DFT results

Task: estimate the OFR2 result for MnP-type ZrTe (space group Pnma) (+3% shear strain between [010] and [001]).
Answer: calculated band gap 0.0 eV

Q: What does RPA@r²SCAN give for Mo2CoAg (space group Pmm2) (remark: doubtful: it includes the strain energy of another functional's geometry)?
A: The ΔH_f is 0.4 eV/atom.

Task: estimate the SCAN0 result for AlGaS2Te (space group Pmm2) (+3% shear strain between [100] and [001]).
Answer: calculated band gap 4.1 eV

Q: What does LDA give for PtSe2 (space group #166)?
A: The calculated E_g (direct) is 0.598 eV.

Task: estimate the r2SCAN result for Cd4MnSe4Te (space group #82).
Answer: conduction-band effective mass 0.09 m_0

Task: estimate the PET-OMat-S (machine-learned potential) result for TiNbV2N4 (space group #123).
Answer: cell volume per atom 10 A^3/atom

Q: What does r2SCAN give for y-Y2Si2O7?
A: The a-axis lattice constant is 5.042 Å, the length of lattice vector b is 8.073 Å, the c-axis length is 7.343 Å, the ρ_calc is 4.062 g/cc, the mean nearest-neighbour distance is 1.726 Å and the angle β between the conventional lattice vectors a and c is 108.9 degrees.
Measurements on it find a = 5.036, b = 8.065, c = 7.327 Å (single crystal, single-crystal X-ray diffraction, on the paper's own axes). Measurements on Y2Si2O7 (phase not stated) find a density of 4.06 g/cm³.

Q: What does PBEsol give for NaCu2VS4 (space group P-42m) (+2.4% uniaxial strain along [110], other dimensions held) (remark: doubtful)?
A: The orientationally averaged effective hole mass (harmonic average) is 0.812 m_0.

Task: estimate the r2SCAN result for Zr2NbWN4 (space group #12).
Answer: average of the 6 shortest interatomic distances from the Nb site 2.202 Å

Task: estimate the r2SCAN result for GaB4P4Sb (space group #44).
Answer: ΔH_f -0.2 eV/atom

Task: estimate the r2SCAN result for LuIn2BiTe4 (space group #10).
Answer: ρ_calc 6.909 g/cc, mean nearest-neighbour distance 3.153 Å, a-axis lattice constant 7.768 Å, length of lattice vector b 4.441 Å, c-axis length 8.235 Å and angle β between the conventional lattice vectors a and c 108.0 degrees

Q: What does PBEsol give for MnCo3Ga4 (space group P4/mmm)?
A: The net spin moment is 0.3 μ_B/atom.

Task: estimate the PBEsol result for W3Au (space group #223) (+1.6% uniaxial strain parallel to [111]).
Answer: cell volume per atom 16 A^3/atom

Task: estimate the PET-OMAD-S (machine-learned potential) result for NiAg8In5 (space group Amm2) (at 10 GPa).
Answer: cell volume per atom 16 A^3/atom

Task: estimate the HSE06 result for CaCoAgSi2 (space group #119).
Answer: ΔH_f -0.3 eV/atom

Task: estimate the PBEsol result for TiSiSe (space group #129).
Answer: VRH shear modulus G 88.31 GPa, modulus of elasticity (Hill average) 213.5 GPa, elastic stiffness constant C11 249.6 GPa, elastic stiffness constant C12 84.04 GPa, elastic stiffness constant C13 76.66 GPa and elastic stiffness constant C33 156.7 GPa

Task: estimate the PET-OMat-S (machine-learned potential) result for In3Ga4N6As (space group #8).
Answer: Debye characteristic temperature from elastic data 431.1 K

Q: What does WC give for Fe2Si (space group #189) (at p = 6 GPa)?
A: The calculated band gap is 0.0 eV.

Q: What does PBE+U give for CsNa2Mn2F7 (space group #139)?
A: The largest on-site spin moment is 4.650 μB.

Task: estimate the GFN1-xTB (tight binding) result for Si5Ge4Sn (space group #44) (+2.4% uniaxial strain parallel to [001]).
Answer: calculated band gap 0.2 eV

Q: What does r2SCAN give for Al2Si2O7 (space group #14)?
A: The conduction-band effective mass is 0.43 m_0.

Task: estimate the MACE-MPA-0+D3(BJ) (machine-learned potential) result for CdHgZn4O6 (space group #156).
Answer: cell volume per atom 14 A^3/atom

Q: What does PET-MAD-S 1.6 (machine-learned potential) give for NbTa5Mo6 (space group Immm) (at 9 GPa)?
A: The cell volume per atom is 16 A^3/atom.

Q: What does r2SCAN give for Ga3AlSb4 (space group #8)?
A: The ρ_calc is 5.167 g/cc, the mean nearest-neighbour distance is 2.657 Å, the a-axis lattice constant is 16.14 Å, the length of lattice vector b is 4.335 Å, the c-axis length is 7.502 Å and the angle β between the conventional lattice vectors a and c is 117.7 degrees.